Task: estimate the DFT (r2SCAN) result for beta-barium metaborate.
Answer: D_calc 3.83 g/cm3 and atomization energy per atom 6.58 eV/atom
Experimentally, it has a density of 3.849 g/cm³ (β).

Q: What does DFT (r2SCAN) give for NaAgSe [Pca21]?
A: The formation energy from the elements is -0.67 eV/atom.

Task: estimate the at 0 K, r2SCAN+rVV10 result for monoclinic SrSnGeSe3S [Cc].
Answer: maximum r_ij^S 15.86 pm/V, clamped (n³r)_max 365.1 pm/V and maximum ratio of clamped n³r to the dielectric constant in the field direction 16.67 pm/V

Task: estimate the DFT (r2SCAN) result for hexagonal HfZrS2 [P-6m2].
Answer: average volume per atom 17.5 Å3/atom

Task: estimate the r2SCAN, from the optical spectrum result for CaInAl [P63mc].
Answer: plasma frequency of the conduction electrons 2.21 eV

Task: estimate the r2SCAN+rVV10 result for orthorhombic Ba7PbCl16 [Pmmm].
Answer: average volume per atom 31.7 Å3/atom

Q: What does DFT (r2SCAN) give for TiS [P63/mmc]?
A: The formation energy from the elements is -1.37 eV/atom.
In the lab, it shows a formation enthalpy of -271.96 kJ/mol (NiAs type, 298 K).

Task: estimate the DFT (r2SCAN) result for VP3 [Pnma].
Answer: net magnetization 0.00 μB/atom

Task: estimate the r2SCAN+rVV10 result for LiCa2ScSe4 [Cmmm].
Answer: D_calc 3.94 g/cm3, energy above the convex hull of competing phases 43 meV per atom and atomization energy per atom 4.68 eV/atom

Task: estimate the DFT-PBEsol result for rhombohedral BaCu2Si [R-3m] (wavelength: 555, thickness: 10).
Answer: b* 9, C* 9, flat-surface absorptance averaged over the solar spectrum 45 %, visible light transmission (VLT) at 10 nm film thickness 40 %, width of the hyperbolic energy window 0.00 eV and reflectivity difference ΔR between polarisations at λ = 555 nm 14 points

Task: estimate the r2SCAN, at 300 K with vibrations result for rhombohedral Li2HF [R-3m].
Answer: V(300 K) from r2SCAN with phonon contributions 8.53 Å3/atom

Task: estimate the vdW-DF-cx result for α-tin(II) oxide [P4/nmm].
Answer: average volume per atom 17.2 Å3/atom
When SnO (P4/nmm) is measured, the volume is 17.48 Å³/atom (diffraction).

Task: estimate the hybrid DFT (HSE06) result for trigonal BaBeTiO4 [P3].
Answer: computed band gap 5.25 eV

Task: estimate the r2SCAN+rVV10 result for hexagonal LiHg3 [P63/mmc].
Answer: formation energy from the elements -0.21 eV/atom
In experiments on it, the formation enthalpy is -113 kJ/mol.

Q: What does r2SCAN+rVV10, for the best-conducting or the mean polarisation give for klockmannite CuSe [P63/mmc]?
A: The energy of the first plasmon for the polarisation of highest conductivity or averaged over polarisations is 1.61 eV.

Q: What does hybrid DFT (HSE06) give for orthorhombic Al5SbAs4 [Imm2]?
A: The computed band gap is 1.48 eV.

Q: What does DFT (r2SCAN) give for rhombohedral PbBi2S4 [R-3m]?
A: The formation energy from the elements is -0.48 eV/atom.

Q: What does DFT (r2SCAN) give for orthorhombic KNa(NO2)2 [Pmm2]?
A: The formation energy from the elements is -0.93 eV/atom.

Task: estimate the DFT-PBEsol result for delafossite copper(I) gallium oxide [R-3m] (temperature: 300).
Answer: largest eigenvalue of the κ_l tensor at room temperature (Peierls–Boltzmann equation, DFT-PBEsol) 39.44 W/m·K, lowest directional κ_L at room temperature from the PBEsol phonon Boltzmann transport equation 20.42 W/m·K, ratio of κ_ph in the most conductive direction to that in the least conductive (300 K, Boltzmann equation, PBEsol) 1.93, orientation-averaged κ_ph at room temperature with all elements monoisotopic, from PBEsol Boltzmann transport 27.22 W/m·K, PBEsol-BTE average phonon linewidth normalized by frequency at room temperature 1.8 % and mean free path at which the normalised cumulative κ_ph reaches 0.5 at room temperature in PBEsol BTE calculations 107.1 nm

Task: estimate the DFT (r2SCAN) result for KMo6S8 [R-3].
Answer: formation energy from the elements -0.90 eV/atom

Task: estimate the hybrid DFT (HSE06) result for orthorhombic stannous chlorofluoride (SnClF) [Pnma].
Answer: computed band gap 4.22 eV

Q: What does r2SCAN, of the electrons alone, at long wavelengths give for orthorhombic TlAgTe [Pnma]?
A: The index of refraction (n) is 3.837 and the birefringence is 0.298.

Q: What does rev-vdW-DF2 give for orthorhombic PtI2Br2 [Cmmm]?
A: The average volume per atom is 30.5 Å3/atom.

Q: What does DFT (r2SCAN) give for tetragonal MgIrSn4 [I4/mcm]?
A: The net magnetization is 0.00 μB/atom.